Computed values

NbScO4 (space group C2/m) | DFT (PBEsol) | shear modulus: 52 GPa | Young's modulus of elasticity: 140 GPa
YSiTe3 (space group R-3) | G0W0 from r2SCAN | calculated G0W0 band gap: 2.04 eV
BIBO (BiB3O6) | DFT (r2SCAN) | V/N: 11 Å³ per atom [expt.: volume = 11.13 Å³/atom (diffraction)]
Bi2Be4Zr3 (space group P-3m1) | r2SCAN+rVV10 | formation enthalpy: -0.2 eV per atom
Ac2CdO4 (space group Pbca) | DFT (r2SCAN) | net magnetic moment μ: 0.0 μ_B/atom
ZnPtSe2 (space group P42/mmc) | r2SCAN+rVV10 | net magnetic moment μ: 0.0 μ_B/atom
PbAl2O4 (space group Ama2) | DFT (r2SCAN) | V/N: 14 Å³ per atom [expt.: volume = 14.14 Å³/atom (diffraction)]
Zn2MgAs2 (space group P-3m1) | hybrid DFT (HSE06) | calculated minimum direct band gap: 1.48 eV | calculated band gap in the presence of spin-orbit coupling: 0.59 eV | density: 5.26 g/cm³ | energy relative to competing phases: -19 meV per atom